Sc3WRu4 (No. 123) was studied in LDA, where its atomic volume equals 15.2 Å³ per atom. HgGeS (No. 156) (-1.2% biaxial strain in the (0001) plane) was studied in r2SCAN+rVV10 (remark: without LO-TO splitting), where its top zone-centre optical mode equals 386 cm^-1. Within HSE06, MoPt2Ni (No. 123) is found to have a net spin moment of 0.53 μB per atom. Within PET-OMAD-S (machine-learned potential), LaAgSn (F-43m) is found to have an E_f of -0.63 eV/atom. Within r²SCAN, SnCd4SeTe4 (No. 160) is found to have an atomic volume of 35.7 Å³ per atom. Pt2Si (No. 139) was studied in r²SCAN, where its cell length a equals 3.942 angstrom, its c equals 5.964 angstrom, its theoretical density equals 14.99 g/cm³, its mean nearest-neighbour (NN) spacing equals 2.472 angstrom, its min. Si–1NN distance equals 2.472 angstrom and its largest Si–ligand distance in the first coordination shell equals 2.472 angstrom. Experimentally, Pt2Si (I4/mmm) has a = 3.933, c = 5.91 Å (tetragonal) and a density of 16.268 g/cm³ (X-ray). MgZnY (No. 189) was studied in HSE06, where its atomic volume equals 24.4 Å³ per atom. Ag4S3O3 (P1) was studied in HSE06 (remark: doubtful: it includes the strain energy of another functional's geometry), where its mixing energy relative to Ag2O3 and Ag2S3 in the Fdd2 structure equals 48.65 meV per atom. Within MS2, Cs3TlF4 (No. 160) (+2% biaxial strain in the (0001) plane) is found to have a calculated band-gap energy of 4.17 eV. LaSb2O4Br (P4/mmm) was studied in LDA, where its E_f equals -2.31 eV/atom. Within MACE-MPA-0 (machine-learned potential), Ga2In2BN5 (Imm2) is found to have a lowest zone-center optical phonon frequency (negative if imaginary) of -299.8 cm^-1. Within PBEsol, NaTlS5 (Cm) (remark: doubtful) is found to have a hole effective mass mh* harmonically averaged over directions of 1.135 m_0. Within PBEsol, InGa2N3 (No. 156) (+2.4% biaxial strain in the (0001) plane) is found to have an atomic volume of 13.1 Å³ per atom. hexagonal ZnTe (No. 186) was studied in r2SCAN0, where its calculated band-gap energy equals 3.23 eV. In experiments on ZnTe (P63mc), the band gap is 2.3 eV (nanostructure, micro-photoluminescence of single nanowires at room temperature). Within GAM, InGaAl4P2Sb4 (No. 8) is found to have a hole effective mass mh* harmonically averaged over directions of 0.143 m_0, a G_VRH of 33.27 GPa, a VRH Young's modulus of 81.74 GPa, a maximum zone-centre vibrational frequency of the computational cell of 411.0 cm^-1, a mixing energy relative to GaAl2PSb2 and InAl2PSb2 in the Imm2 structure of 1.405 meV per atom and an isotropic Poisson ratio (VRH) of 0.228. Na3Tl2Br5 (No. 12) was studied in PET-MAD-S 1.6 (machine-learned potential), where its G_VRH equals 8.78 GPa, its VRH Young's modulus equals 22.88 GPa, its isotropic Poisson ratio (VRH) equals 0.303, its speed of sound (longitudinal, polycrystalline) equals 2.582 km s⁻¹, its transverse wave speed cT in a polycrystalline solid equals 1.373 km s⁻¹ and its elastic Debye temperature θD equals 145.0 K. Within HSE06, ZnHfN2 (I41/amd) is found to have a calculated lowest direct bandgap of 2.405 eV. Sc4Zn3Mg (No. 166) was studied in HSE06 (remark: doubtful: it includes the strain energy of another functional's geometry), where its E_f equals -0.31 eV/atom. Ag4SnSb (No. 123) was studied in rMS-RPBEl (remark: doubtful), where its DOS within ~0.2 eV of EF equals 0.314 states/eV per atom. Within PBEsol, TiMn2Ga (Fm-3m) (+1.2% biaxial strain in the (001) plane) (remark: doubtful) is found to have a lowest zone-center optical phonon frequency (negative if imaginary) of 208.1 cm^-1. Co2HfSi2 (No. 139) (-0.75% biaxial strain in the (100) plane) was studied in optB88-vdW, where its atomic volume equals 13.2 Å³ per atom. As2S2Se (R-3m) was studied in rVV10, where its bulk modulus K equals 43 GPa. BP (No. 166) was studied in QSGW, where its calculated lowest direct bandgap equals 3.385 eV. Experiment gives BP (F-43m) a smallest direct gap of 4.25 eV (film, photo- and electroreflectance). Within MACE-MPA-0 (machine-learned potential), SnPb3O4 (No. 107) (remark: without LO-TO splitting) is found to have a top zone-centre optical mode of 441 cm^-1. Within vdW-DF-cx, LuScTe2BrCl (Pmm2) is found to have a calculated lowest direct bandgap of 0.864 eV. SrZn2F6 (No. 12) (+2.4% biaxial strain in the (001) plane) was studied in PBEsol, where its atomic volume equals 14.9 Å³ per atom. TiRh2Al3 (P4/mmm) (-0.75% biaxial strain in the (001) plane) was studied in AM05, where its atomic volume equals 14.0 Å³ per atom. Within LDA, Y2VPO8 (No. 119) is found to have a hole effective mass mh* harmonically averaged over directions of 4.167 m_0, a G_VRH of 59.00 GPa, a VRH Young's modulus of 157.1 GPa, a maximum zone-centre vibrational frequency of the computational cell of 1043 cm^-1, a mixing energy relative to YPO4 and YVO4 in the I41/amd structure of 4.826 meV per atom and an isotropic Poisson ratio (VRH) of 0.331. Within WC, Y3Lu3WO12 (No. 146) (remark: doubtful: it includes the strain energy of another functional's geometry) is found to have a mixing energy relative to Y6WO12 and Lu6WO12 in the R-3 structure of 1.593 meV per atom. Within SevenNet-l3i5 (machine-learned potential), Ru2PdAl3 (Cmmm) is found to have a bulk modulus K of 186 GPa. Ni3Sn4 (No. 12) (at 15 GPa) was studied in r²SCAN, where its DOS within ~0.2 eV of EF equals 0.337 states/eV per atom. Within r2SCAN+rVV10, Hf3Bi2 (No. 166) is found to have a DOS within ~0.2 eV of EF of 0.551 states/eV per atom.